Q: What does SevenNet-l3i5 (machine-learned potential) give for Mg2CdZnO4 in No. 6?
A: The Voigt–Reuss–Hill shear modulus is 36.21 GPa, the E_VRH is 97.84 GPa, the Poisson's ratio (Voigt–Reuss–Hill average) is 0.351, the polycrystalline longitudinal sound velocity is 5.920 km s⁻¹, the polycrystalline shear wave velocity is 2.837 km s⁻¹ and the θD from the mean sound velocity is 399.9 K.

Task: estimate the DFT (PBEsol) result for K2CdZnBi2 in P-6m2 (remark: doubtful).
Answer: Voigt–Reuss–Hill shear modulus 13.74 GPa, E_VRH 33.97 GPa, single-crystal elastic constant C11 68.04 GPa, single-crystal elastic constant C12 27.66 GPa, single-crystal elastic constant C13 6.67 GPa and single-crystal elastic constant C33 19.57 GPa

Q: What does MACE-MPA-0 (machine-learned potential) give for FeCoNi2 in No. 25?
A: The Voigt–Reuss–Hill shear modulus is 92.92 GPa, the E_VRH is 239.9 GPa, the Poisson's ratio (Voigt–Reuss–Hill average) is 0.291, the polycrystalline longitudinal sound velocity is 6.058 km s⁻¹, the polycrystalline shear wave velocity is 3.289 km s⁻¹ and the θD from the mean sound velocity is 488.0 K.

Q: What does EAM (force field) give for Ni5Au3 in No. 139?
A: The Voigt–Reuss–Hill shear modulus is 37.66 GPa, the E_VRH is 103.3 GPa, the single-crystal elastic constant C11 is 185.6 GPa, the single-crystal elastic constant C12 is 90.84 GPa, the single-crystal elastic constant C13 is 125.7 GPa and the single-crystal elastic constant C33 is 152.0 GPa.

Q: What does PET-OMat-S (machine-learned potential) give for LaTiGa4 in No. 191?
A: The Voigt–Reuss–Hill shear modulus is 37.62 GPa, the E_VRH is 96.91 GPa, the single-crystal elastic constant C11 is 115.1 GPa, the single-crystal elastic constant C12 is 58.58 GPa, the single-crystal elastic constant C13 is 61.48 GPa and the single-crystal elastic constant C33 is 94.92 GPa.

Task: estimate the DFT (PBE) result for wurtzite CdS.
Answer: Voigt–Reuss–Hill shear modulus 17.46 GPa, E_VRH 47.29 GPa, single-crystal elastic constant C11 79.00 GPa, single-crystal elastic constant C12 45.26 GPa and single-crystal elastic constant C13 37.95 GPa
As measured, it has a shear modulus of 15 GPa (hexagonal, polycrystal, 293 K), a Young's modulus of 45 GPa, a C11 of 90.7 GPa, a C12 of 54 GPa and a C13 of 51 GPa.

Task: estimate the MACE-MPA-0 (machine-learned potential) result for Mn2Fe3Co3 in No. 25.
Answer: Voigt–Reuss–Hill shear modulus 64.76 GPa, E_VRH 167.6 GPa, Poisson's ratio (Voigt–Reuss–Hill average) 0.294, polycrystalline longitudinal sound velocity 5.076 km s⁻¹, polycrystalline shear wave velocity 2.743 km s⁻¹ and θD from the mean sound velocity 410.4 K

Task: estimate the PET-OMat-S (machine-learned potential) result for MnFe2Pt4Ni5 in No. 47.
Answer: Voigt–Reuss–Hill shear modulus 87.89 GPa, E_VRH 226.2 GPa, Poisson's ratio (Voigt–Reuss–Hill average) 0.287, polycrystalline longitudinal sound velocity 4.706 km s⁻¹, polycrystalline shear wave velocity 2.573 km s⁻¹ and θD from the mean sound velocity 364.0 K

Q: What does PET-MAD-S 1.6 (machine-learned potential) give for Pb6PAs3 in R-3m?
A: The Voigt–Reuss–Hill shear modulus is 4.32 GPa, the E_VRH is 12.49 GPa, the single-crystal elastic constant C11 is 45.39 GPa, the single-crystal elastic constant C12 is 35.88 GPa, the single-crystal elastic constant C13 is 36.94 GPa and the single-crystal elastic constant C33 is 41.52 GPa.

Q: What does PET-MAD-S 1.6 (machine-learned potential) give for GaAlBN3 in No. 156?
A: The Voigt–Reuss–Hill shear modulus is 101.5 GPa, the E_VRH is 265.4 GPa, the single-crystal elastic constant C11 is 342.0 GPa, the single-crystal elastic constant C12 is 194.0 GPa, the single-crystal elastic constant C13 is 108.6 GPa and the single-crystal elastic constant C33 is 587.5 GPa.

Q: What does MACE-MPA-0 (machine-learned potential) give for RhIr2NbO8 in No. 44?
A: The Voigt–Reuss–Hill shear modulus is 60.88 GPa, the E_VRH is 168.0 GPa, the Poisson's ratio (Voigt–Reuss–Hill average) is 0.380, the polycrystalline longitudinal sound velocity is 6.047 km s⁻¹, the polycrystalline shear wave velocity is 2.663 km s⁻¹ and the θD from the mean sound velocity is 397.5 K.

Q: What does PET-MAD-S 1.6 (machine-learned potential) give for YSc2AlN4 in No. 139?
A: The Voigt–Reuss–Hill shear modulus is 139.6 GPa, the E_VRH is 335.4 GPa, the single-crystal elastic constant C11 is 338.7 GPa, the single-crystal elastic constant C12 is 80.64 GPa, the single-crystal elastic constant C13 is 105.2 GPa and the single-crystal elastic constant C33 is 440.2 GPa.

Task: estimate the DFT (PBE) result for cubic HgF2.
Answer: Voigt–Reuss–Hill shear modulus 9.04 GPa, E_VRH 26.19 GPa, single-crystal elastic constant C11 133.7 GPa, single-crystal elastic constant C12 61.87 GPa, single-crystal elastic constant C44 1.68 GPa and Poisson's ratio (Voigt–Reuss–Hill average) 0.449

Task: estimate the EAM (force field) result for TiTaMoCo9 in No. 99.
Answer: Voigt–Reuss–Hill shear modulus 56.29 GPa, E_VRH 152.4 GPa, single-crystal elastic constant C11 204.3 GPa, single-crystal elastic constant C12 158.7 GPa, single-crystal elastic constant C13 158.7 GPa and single-crystal elastic constant C33 203.1 GPa

Task: estimate the PET-MAD-S 1.6+D3(BJ) (machine-learned potential) result for HfSn4S8Se2 in No. 156.
Answer: Voigt–Reuss–Hill shear modulus 21.48 GPa, E_VRH 53.97 GPa, single-crystal elastic constant C11 126.6 GPa, single-crystal elastic constant C12 39.13 GPa, single-crystal elastic constant C13 11.58 GPa and single-crystal elastic constant C33 33.06 GPa

Q: What does DFT (PBEsol) give for CdSnO2 in No. 107?
A: The Voigt–Reuss–Hill shear modulus is 21.37 GPa, the E_VRH is 59.16 GPa, the single-crystal elastic constant C11 is 98.61 GPa, the single-crystal elastic constant C12 is 93.70 GPa and the single-crystal elastic constant C13 is 54.31 GPa.

Task: estimate the PET-MAD-S 1.6 (machine-learned potential) result for SiGe7 in No. 215.
Answer: Voigt–Reuss–Hill shear modulus 39.53 GPa, E_VRH 98.63 GPa, single-crystal elastic constant C11 103.8 GPa, single-crystal elastic constant C12 45.81 GPa, single-crystal elastic constant C44 48.64 GPa and Poisson's ratio (Voigt–Reuss–Hill average) 0.248

Q: What does MACE-MPA-0 (machine-learned potential) give for ScAl3O6 in No. 146?
A: The Voigt–Reuss–Hill shear modulus is 100.7 GPa, the E_VRH is 249.4 GPa, the single-crystal elastic constant C11 is 388.6 GPa, the single-crystal elastic constant C12 is 151.4 GPa, the single-crystal elastic constant C13 is 51.47 GPa and the single-crystal elastic constant C33 is 231.1 GPa.

Task: estimate the SevenNet-l3i5 (machine-learned potential) result for GaNbC2 in No. 186.
Answer: Voigt–Reuss–Hill shear modulus 56.08 GPa, E_VRH 154.6 GPa, single-crystal elastic constant C11 329.6 GPa, single-crystal elastic constant C12 220.1 GPa, single-crystal elastic constant C13 168.8 GPa and single-crystal elastic constant C33 214.8 GPa

Q: What does MACE-MPA-0 (machine-learned potential) give for Ga3AlN3P in No. 156?
A: The Voigt–Reuss–Hill shear modulus is 64.66 GPa, the E_VRH is 163.8 GPa, the single-crystal elastic constant C11 is 199.0 GPa, the single-crystal elastic constant C12 is 69.46 GPa, the single-crystal elastic constant C13 is 68.54 GPa and the single-crystal elastic constant C33 is 244.4 GPa.

Task: estimate the PET-OMAD-S (machine-learned potential) result for ZrTi2VSi4 in No. 47.
Answer: Voigt–Reuss–Hill shear modulus 50.51 GPa, E_VRH 134.8 GPa, Poisson's ratio (Voigt–Reuss–Hill average) 0.334, polycrystalline longitudinal sound velocity 6.380 km s⁻¹, polycrystalline shear wave velocity 3.183 km s⁻¹ and θD from the mean sound velocity 435.2 K

Q: What does PET-OMat-S (machine-learned potential) give for NbWB4 in No. 187?
A: The Voigt–Reuss–Hill shear modulus is 198.3 GPa, the E_VRH is 484.4 GPa, the single-crystal elastic constant C11 is 522.1 GPa, the single-crystal elastic constant C12 is 120.6 GPa, the single-crystal elastic constant C13 is 192.7 GPa and the single-crystal elastic constant C33 is 563.3 GPa.

Task: estimate the MACE-MPA-0+D3(BJ) (machine-learned potential) result for Na3AuO2 in R-3c.
Answer: Voigt–Reuss–Hill shear modulus 10.51 GPa, E_VRH 29.39 GPa, single-crystal elastic constant C11 62.17 GPa, single-crystal elastic constant C12 28.89 GPa, single-crystal elastic constant C13 34.23 GPa and single-crystal elastic constant C33 142.8 GPa

Task: estimate the PET-OMat-S (machine-learned potential) result for InBN2 in No. 115.
Answer: Voigt–Reuss–Hill shear modulus 104.9 GPa, E_VRH 267.6 GPa, single-crystal elastic constant C11 350.9 GPa, single-crystal elastic constant C12 76.82 GPa, single-crystal elastic constant C13 139.8 GPa and single-crystal elastic constant C33 387.6 GPa

Task: estimate the SevenNet-l3i5 (machine-learned potential) result for L12 NiAu3.
Answer: Voigt–Reuss–Hill shear modulus 28.36 GPa, E_VRH 80.68 GPa, single-crystal elastic constant C11 195.0 GPa, single-crystal elastic constant C12 162.2 GPa, single-crystal elastic constant C44 40.96 GPa and Poisson's ratio (Voigt–Reuss–Hill average) 0.422

Task: estimate the LAK result for BN in No. 216.
Answer: Voigt–Reuss–Hill shear modulus 410.8 GPa, E_VRH 908.9 GPa, single-crystal elastic constant C11 826.2 GPa, single-crystal elastic constant C12 164.1 GPa and single-crystal elastic constant C44 474.5 GPa
In experiments on it, the shear modulus is 405 GPa (cubic, polycrystal, 298 K), the Young's modulus is 850 GPa (cubic, ceramic, 298 K), the C11 is 820 GPa (cubic (c-BN)), the C12 is 190 GPa (cubic (c-BN)) and the C44 is 480 GPa.

Q: What does PET-OMat-S (machine-learned potential) give for Ga2AlN2As in P3m1?
A: The Voigt–Reuss–Hill shear modulus is 56.61 GPa, the E_VRH is 144.2 GPa, the single-crystal elastic constant C11 is 174.5 GPa, the single-crystal elastic constant C12 is 69.38 GPa, the single-crystal elastic constant C13 is 56.62 GPa and the single-crystal elastic constant C33 is 247.1 GPa.

Task: estimate the SevenNet-0 (machine-learned potential) result for MgZnSnO4 in No. 74.
Answer: Voigt–Reuss–Hill shear modulus 48.80 GPa and E_VRH 130.6 GPa

Q: What does Stillinger-Weber (force field) give for Cd5S4Te in No. 160?
A: The Voigt–Reuss–Hill shear modulus is 34.67 GPa, the E_VRH is 86.72 GPa, the single-crystal elastic constant C11 is 106.9 GPa, the single-crystal elastic constant C12 is 35.27 GPa, the single-crystal elastic constant C13 is 31.73 GPa and the single-crystal elastic constant C33 is 110.3 GPa.

Task: estimate the PET-OMat-S+D3(BJ) (machine-learned potential) result for SnSSe in No. 156 (keeping the GeSSe lattice).
Answer: Voigt–Reuss–Hill shear modulus 23.50 GPa, E_VRH 62.40 GPa, single-crystal elastic constant C11 166.2 GPa, single-crystal elastic constant C12 59.06 GPa, single-crystal elastic constant C13 29.02 GPa and single-crystal elastic constant C33 58.92 GPa

Task: estimate the Stillinger-Weber (force field) result for Hg4S2SeTe in P1 (P1 order with 58% unlike pairs).
Answer: Voigt–Reuss–Hill shear modulus 19.47 GPa, E_VRH 52.35 GPa, maximum phonon frequency at Γ (simulation cell) 335.7 cm⁻¹, ΔE relative to the Cm ordered structure (46% unlike pairs) -6.314 meV/atom, Poisson's ratio (Voigt–Reuss–Hill average) 0.345 and polycrystalline longitudinal sound velocity 3.203 km s⁻¹

Task: estimate the PET-OMat-S (machine-learned potential) result for Ti4Nb4C5 in No. 8.
Answer: Voigt–Reuss–Hill shear modulus 96.63 GPa and E_VRH 248.3 GPa